Calculated properties

PET-OMat-S (machine-learned potential) run on Ta3Si3CGe5 (P3m1) finished: V/N = 20.3 A^3/atom
PBE run on Pb2HfRuO6 (Fm-3m), ε_[110] = +2.25%, uniaxial finished: calculated bandgap = 0.00 eV
MACE-MPA-0 (machine-learned potential) run on ScBiAl2O6 (R3), +1.6% uniaxial strain along [0001] finished: V/N = 10.9 A^3/atom
SCAN run on Mo6TlTe8 (R-3), on the lattice of Mo6TlSe8 finished: density of states within about 0.4 eV of the Fermi energy = 0.389 states/eV per atom
PBE run on PtTi2 (Immm) finished: formation energy = -0.29 eV/atom
PBEsol run on W4Mo3 (Fmm2), -0.5% biaxial strain parallel to (001) finished: V/N = 15.5 A^3/atom
CHGNet 0.3.0 (machine-learned potential) run on NiAs-type AlAs (P63/mmc) finished: V/N = 18.6 A^3/atom [measured: AlAs (F-43m): volume = 22.67 Å³/atom (diffraction)]
GFN1-xTB (tight binding) run on Ge5Si3 (Cm) finished: V/N = 23.4 A^3/atom